formula	symmetry	case	expt.	method	remark	ω_max(Γ) [cm-1]
hcp Ir	P63/mmc	-2% biaxial strain in the (0001) plane	-	GFN1-xTB (tight binding)	without LO-TO splitting	102
diamond-cubic Sn	-	-	Sn (diamond cubic (alpha-Sn), Fd-3m): highest zone-centre phonon = 198 cm⁻¹ (film, 300 K, Raman spectroscopy)	MACE-MPA-0 (machine-learned potential)	without LO-TO splitting	158